1. carbon dioxide [Pbcn, orthorhombic]: rVV10 electron band mass 0.71 mₑ
2. SrLa2SnO6 [R3, rhombohedral], +2% (0001) biaxial strain: PBEsol reciprocal of the direction-averaged inverse hole effective mass 1.579 mₑ, E_strain 8.636 meV atom⁻¹, average in-plane normal stress (+ tensile, − compressive) 4.548 GPa
3. Cs2CdGeO4 [I-4, tetragonal]: LDA electron band mass 0.35 mₑ
4. LaPt5As [P4/mmm]: PBEsol compression modulus 181 GPa
5. Ga3AlBAs5 [R3m, rhombohedral]: PBEsol lowest ω_opt(Γ) (< 0 if imaginary) 45.24 cm^-1
6. uranous-uranic oxide [Cmmm, orthorhombic], +2.25% biaxial strain parallel to (010), zero out-of-plane strain: PBEsol average nearest-neighbor distance 2.113 Å, shortest center-to-vertex distance in the U coordination polyhedron 2.096 Å, maximum first-shell bond length around uranium 2.350 Å
7. CsSrP [P4/nmm, tetragonal], at the lattice parameters of CsCaP: r2SCAN single-crystal elastic constant C33 49.58 GPa, single-crystal elastic constant C44 6.44 GPa, Poisson's ratio (Voigt–Reuss–Hill average) 0.338, longitudinal sound speed in the polycrystalline material 3.403 km s⁻¹, shear sound speed (polycrystalline) 1.683 km s⁻¹, elastic Debye temperature θ_D 171.9 K
8. WPtGe [Pnma, orthorhombic]: PET-MAD-S 1.6 (machine-learned potential) compression modulus 231 GPa
9. Pb4CdSe5 [I4/mmm, tetragonal]: GFN1-xTB (tight binding) (remark: without LO-TO splitting) ω_max(Γ) 172 cm^-1
10. NbAs2 [Pa-3]: PBEsol average volume per atom 20.8 Å³/atom; vs measured: NbAs2 (C2/m): volume 18.01 Å³/atom (295 K, diffraction)
11. cubic double perovskite strontium aluminum niobate, +2.25% biaxial strain parallel to (111), zero out-of-plane strain: HISS (remark: doubtful: the result may have an error that comes from the set-up or the analysis) reciprocal of the direction-averaged inverse hole effective mass 1.196 mₑ
12. Mn2V3AlS8 [R-3m, rhombohedral]: PBEsol average volume per atom 17.3 Å³/atom
13. FeCuGa2 [P4/mmm, tetragonal], +2.4% uniaxial deformation along [001]: BEEF-vdW magnetic moment 0.46 Bohr magnetons per atom
14. CF5NS2 [P-1, triclinic], under 4.5 GPa pressure: sX-LDA computed smallest direct gap 4.167 eV
15. Sc3Pd2Al3Ga [P-6, hexagonal]: PBEsol+D3(BJ)-ATM enthalpy of formation -0.82 eV atom⁻¹
16. GaAl4P4As [R3m, rhombohedral], at the lattice parameters of GaAl4P4Sb: WC computed smallest direct gap 1.576 eV
17. PdAg3Au3In5 [P3m1]: WC (remark: doubtful: it includes the strain energy of another functional's geometry) enthalpy of formation -0.04 eV atom⁻¹
18. ZrCr2AlC2 [P63/mmc, hexagonal]: PBEsol+DMFT largest long-lived d-shell local moment in the paramagnetic state 1.128 Bohr magnetons, maximum equal-time d-shell moment 2.218 Bohr magnetons, quasiparticle mass renormalisation 2.287
19. Mo2CrMn [Fm-3m]: SevenNet-l3i5 (machine-learned potential) enthalpy of formation 0.04 eV atom⁻¹
20. BaIrAlO6 [P312]: PBEsol computed band gap 0.00 eV
21. KNbO3 [P4mm]: DD-RSH-CAM computed smallest direct gap 4.804 eV
22. Ni8PdAuSn2 [P-1, triclinic], under 5 GPa pressure: PBEsol average volume per atom 12.4 Å³/atom
23. In4Ga4SeSTe6 [Pm, monoclinic]: PBEsol unit cell dimension a 7.183 Å, unit-cell edge length b 4.168 Å, c 13.71 Å, ρ_calc 6.642 g/cm³, average nearest-neighbor distance 2.872 Å, lattice parameter β (conventional cell) 100.3 degrees
24. Ag4IrCu3 [C2/m, monoclinic]: SG4 (remark: doubtful: it includes the strain energy of another functional's geometry) enthalpy of formation 0.23 eV atom⁻¹